| Compound | Symmetry | System | Method | Remark | Result | lab value |
|---|---|---|---|---|---|---|
| Ti<sub>3</sub>Ta<sub>3</sub>Al<sub>2</sub>C<sub>4</sub> | P3m1, #156 | - | GGA-PBEsol | - | density of states within about 0.4 eV of the Fermi level 0.361 states/eV per atom | - |
| 3R-MoS2 | R3m | sheet, 2 layers | r2SCAN+D3(BJ) | - | hole mass (harmonic mean over directions) 1.025 m_e | - |
| Ga6P5As | P3m1 | Ge substituting for P (site 5 of 5), 5% Ge | r²SCAN | doubtful: the moment doesn't fit the electron count, so bands are partly filled on this k-mesh | computed widest gap near the Fermi level 1.140 eV; computed gap between filled and empty levels 0.000 eV | - |
| CdAs2 | I4122 | - | r²SCAN | - | bulk modulus 44 GPa | - |
| ZrSnS4 | P2/m | sheet, 1 layer | LDA | - | formation energy -1.05 eV/atom | - |
| Al<sub>3</sub>NPAs | Imm2, #44 | V<sub>N</sub><sup>×</sup> defect, 30 atoms per supercell | r²SCAN | - | mean outward shift of the defect site's first shell of neighbours 0.182 Å; largest shift of a host atom 0.293 Å | - |
| ordered Sn<sub>0.25</sub>Si<sub>0.75</sub> | P3m1, #156 | - | r²SCAN | - | elastic constant C44 40.85 GPa; Poisson's ratio (Hill average) 0.222; longitudinal speed of sound in a polycrystal 6.383 km/s; transverse speed of sound in a polycrystal 3.814 km/s; elastic Debye temperature 438.7 K | - |
| CuGaAsBr | R3m, #160 | (11-20)-oriented surface, 8.1 Å slab | BLYP | - | electron affinity 3.69 eV | - |
| MnP-type PdGe | Pnma | (010) surface, 5.3 Å film | GGA-PBEsol | doubtful | work function 4.52 eV | - |
| Ga4Te3S | P3m1 | neutral S-on-Te antisite (site 3 of 3), under -2% of biaxial strain in the (0001) plane, 32-atom cell | HSE06@PBE | - | computed widest gap near the Fermi level 0.940 eV; computed gap between filled and empty levels 0.940 eV | - |
| wurtzite SiGe | P63mc | (10-10) surface, 13.6 Å film, hydrogen-capped | HSE06@PBE | doubtful: the k-mesh, or the interpolation on it, may be too coarse | computed smallest direct gap 1.336 eV | - |
| CoFe | Cmmm | (010) surface, 10.1 Å film | GGA-PBE | - | work function 4.87 eV | - |
| HfTaC2 | P4/mmm | - | PET-OMat-S (machine-learned potential) | - | shear modulus (Hill average) 193.1 GPa; Young's modulus (Hill average) 468.2 GPa; elastic constant C11 515.8 GPa; elastic constant C12 181.9 GPa; elastic constant C13 111.8 GPa; elastic constant C33 598.1 GPa | HfTaC2 (alloy, Fm-3m): Young's modulus = 549 GPa (95.7% dense) |
| HfZrTi2O8 | I-4m2 | - | HSE | - | computed smallest direct gap 5.032 eV | - |
| TiMoC | I-4m2, #119 | (100)-oriented surface, 6.3 Å slab | LDA | doubtful: it includes the strain energy of another functional's geometry | surface energy 2.58 J/m2 | - |
| WS<sub>2</sub> | P6<sub>3</sub>/mmc, #194 | atomically thin sheet, 2-layer | HSE | - | computed smallest direct gap 2.378 eV | bulk WS2 (P63/mmc): smallest direct gap = 2.0 eV (300 K, A exciton transition energy, exciton binding not added) |
| Ba<sub>2</sub>SrTi<sub>3</sub>O<sub>9</sub> | Pmm2, #25 | V<sub>Ba</sub><sup>×</sup> defect, 30 atoms per supercell | PBEsol+U | doubtful: the moment doesn't fit the electron count, so bands are partly filled on this k-mesh | net spin moment of the cell 0.855 μB; largest spin moment on one atom 0.087 μB | - |
| TiMo | Cmmm, #65 | - | SevenNet-0 (machine-learned potential) | - | formation energy -0.27 eV/atom | - |
| PbNi<sub>3</sub>SnS<sub>2</sub> | R-3m, #166 | Ga<sub>Pb</sub> defect, 1 of 4 replaced | r²SCAN | doubtful | density of states within about 0.4 eV of the Fermi level 0.477 states/eV per atom | - |
| ordered ZnS<sub>0.75</sub>Se<sub>0.25</sub> | P3m1, #156 | - | PET-OMat-S (machine-learned potential) | - | volume 21.0 Å³/atom | - |
| HfMoP<sub>2</sub> | Imm2, #44 | (010)-oriented surface, 6.8 Å slab | GGA-PBEsol | - | work function 4.66 eV | - |
| WSi2 | - | (0001) film, about 9 Å thick, with As for the outermost Si | GGA-PBEsol | - | work function 4.28 eV | - |
| CaMgSi | - | film, in (010) orientation,, ca. 9 Å thick, outermost magnesium exchanged for sodium | GGA-PBE | - | computed band gap 0.00 eV | - |
| Ga3AlP4 | Amm2 | N substituting for P (next to 4 Ga), 1 in 16 | GGA-PBE | - | lattice constant a 3.858 Å; lattice constant b 7.704 Å; lattice constant c 10.87 Å; mean distance from the doped site to its 4 nearest neighbours 2.077 Å; change in volume per atom -3.245 % | - |
| YOI | P4/nmm, #129 | atomically thin sheet, layer number N = 1 | LDA | - | electron affinity 2.99 eV | - |
| TiVSi<sub>4</sub> | F222, #22 | (110)-oriented surface, 6.1 Å slab | WC | doubtful: it includes the strain energy of another functional's geometry | surface energy 2.71 J/m2 | - |
| SnPbZrTiO<sub>6</sub> | R3m, #160 | - | GGA-PBEsol | - | volume 13.3 Å³/atom | - |
| GaAlAs2 | P3m1 | neutral As vacancy (site 5 of 6), 36-atom cell, from the pure elements | optB86b-vdW | doubtful: it includes the strain energy of another functional's geometry | formation energy 2.93 eV | - |
| WTaSi4 | Cmmm | (100) surface, 4.6 Å film | GGA-PBEsol | doubtful: it includes the strain energy of another functional's geometry | surface energy 2.37 J/m2 | - |
| ordered Hf<sub>0.6</sub>Zr<sub>0.4</sub>N | Immm, #71 | (010)-oriented surface, 6.8 Å slab | GGA-PBEsol | - | work function 2.23 eV | - |
| Li<sub>2</sub>IrGa | F-43m, #216 | (110)-oriented surface, 6.3 Å slab | GGA-PBEsol | - | mean distance to the nearest neighbour 2.494 Å; distance between the film's outermost nuclei 5.352 Å; shortest distance between two atoms 2.425 Å | - |
| CdInS<sub>2</sub>Br | C2/m, #12 | - | PET-MAD-S 1.6 (machine-learned potential) | - | formation energy -0.88 eV/atom | - |